[r²SCAN] Sn3RhCo3Ge3Te6(0001) surface [No. 148], spin-paired calculation: γ_surf = 0.8 J/m²
[HSE] CaLu2Mg2Ti3O12 [I41/acd]: calculated energy gap = 5.1 eV
[G0W0@r²SCAN] YHSe [No. 187]: calculated minimum direct gap minus fundamental gap from G0W0, excluding exciton binding = 0.51 eV
[r²SCAN+U] WTi2O6 [No. 162]: modulus of rigidity = 117 GPa, Young's modulus = 301 GPa
[r²SCAN+rVV10] wurtzite manganese monosulfide(10-10) surface: γ_surf = 0.7 J/m²
[r²SCANh] NiAg2TeO6 [No. 146]: magnetic moment = 0.0 μB/atom
[GGA-PBEsol] Cu2YSi2 [No. 139]: modulus of rigidity = 80 GPa, Young's modulus = 198 GPa
[vdW-DF3-opt2] PtTeSe [No. 156]: ΔH_f = -0.4 eV/atom
[GGA-PBEsol] Pb2In8Mg [No. 139]: density = 7.90 g/cm3, energy above the convex hull of competing phases = 11 meV/atom, DOS(E_F) = 0.48 per eV per atom
[r²SCAN] manganese(II) hexacyanoruthenate(II) [No. 162]: average volume per atom = 14 Å³ per atom
[r²SCAN] WNb3(114) surface [No. 71]: γ_surf = 2.8 J/m²
[HSE] AIS [No. 227]: ΔH_f = -0.5 eV/atom
[r²SCAN+rVV10] Ti2Zr2LaSrBa2N8 [No. 99]: ΔH_f = -1.6 eV/atom
[linear response in r²SCAN] PdBe2 [I4/mmm], spin-orbit: if heavy: electron-phonon coupling constant λ = 0.57
[GGA-PBEsol] PdLi2H4 [No. 139]: ΔH_f = -0.4 eV/atom
[r²SCAN] calcium metatantalate [No. 136], temperature: 300, grain: 20: directionally averaged lattice thermal conductivity κ_l at 300 K for a monoisotopic composition (Peierls–Boltzmann equation, r2SCAN) = 5.97 W/m·K, four-phonon (4ph) share of scattering among the phonons responsible for heat transport at 300 K from the Peierls–Boltzmann equation in r2SCAN = 14.8 %, thermal-conductivity-weighted median phonon mean free path at 300 K from r2SCAN BTE calculations = 18.3 nm
[HSE] BeS [Cmc21]: magnetic moment = 0.0 μB/atom
[Boltzmann equation in r²SCAN] calcite-type scandium orthoborate [No. 167], temperature: 300: κ_l,avg (300 K, phonon BTE, r2SCAN) = 17.94 W/m·K, lattice thermal conductivity along the least conductive direction at 300 K (BTE, r2SCAN) = 17.15 W/m·K, ratio of maximum to minimum directional lattice thermal conductivity at 300 K from the Boltzmann transport equation with the r2SCAN functional = 1.07, mean relative phonon linewidth at 300 K (BTE, r2SCAN) = 1.10 %, Wigner coherence term as a fraction of the total lattice thermal conductivity at 300 K (r2SCAN, Boltzmann transport) = 2.00 % [observed: thermal conductivity 23 W/(m K) (along c, 300 K, absolute steady-state longitudinal heat flow)]
[r²SCAN] Li5GeP3(010) surface [No. 44]: IP = 3.9 eV
[HSE06 with spin-orbit coupling where it matters, at 300 K] Sn2Be3P4Se [No. 119]: density of states effective mass for electrons m_de with the HSE06 hybrid functional = 0.95 m_e
[r²SCAN] Nb3P [I-4], (110) surface: work function = 3.5 eV
[r²SCAN+U] Mn5Lu3O14 [No. 166]: largest atom-resolved magnetic moment = 3.46 μB, magnetisation μ_0M = 0.81 T, ferromagnetic stabilization energy relative to the lowest competing magnetic order = 4 meV per magnetic atom
[Boltzmann equation in r²SCAN] AlGaAuCuTe4 [No. 82], temperature: 300: κ_l,avg (300 K, phonon BTE, r2SCAN) = 1.42 W/m·K, lattice thermal conductivity along the least conductive direction at 300 K (BTE, r2SCAN) = 1.16 W/m·K, ratio of maximum to minimum directional lattice thermal conductivity at 300 K from the Boltzmann transport equation with the r2SCAN functional = 1.34, mean relative phonon linewidth at 300 K (BTE, r2SCAN) = 3.63 %, Wigner coherence term as a fraction of the total lattice thermal conductivity at 300 K (r2SCAN, Boltzmann transport) = 5.68 %
[GW (G0W0@r²SCAN)] Si8BC8P [No. 156]: calculated energy gap = 1.8 eV
[r²SCAN] La3Ca2GeAs2N(011) surface [No. 63]: γ_surf = 0.8 J/m²
[r²SCAN+rVV10, harmonic] ScMg2CuTe4 [No. 121], element: Cu: 1D u_rms(Cu) at 298 K (r2SCAN+rVV10) = 0.159 angstrom
[r²SCAN] Sn2Hf3Al2Ga2O16 [No. 12]: magnetic moment = 0.0 μB/atom
[r²SCAN] FeNi2Pt [Cmcm], (001) surface: γ_surf = 2.0 J/m²
[r²SCAN] gallium(III) phosphide [No. 194]: density = 4.95 g/cm3, energy above the convex hull of competing phases = 538 meV/atom, energy of cohesion = 3.10 eV/atom, DOS(E_F) = 0.32 per eV per atom [observed: GaP (F-43m): density 4.1297 g/cm³ (single crystal, 300 K), cohesive energy 167 kcal/mol (atomization energy per formula unit)]
[r²SCANh] rock-salt scandium mononitride [No. 225]: electronic contribution to the dielectric constant = 8.92, lowest optical phonon frequency ω_opt(Γ) = 306 cm-1, highest zone-centre vibrational frequency including the LO shift = 684 cm-1 [observed: ScN (Fm-3m): electronic permittivity 8.3 (film, spectroscopic ellipsometry)]
[r²SCAN] Zr3Al2 [P42/mnm]: average volume per atom = 20 Å³ per atom
[r²SCAN+D4] pyrophyllite dehydroxylate (Al2Si4O11): magnetic moment = 0.0 μB/atom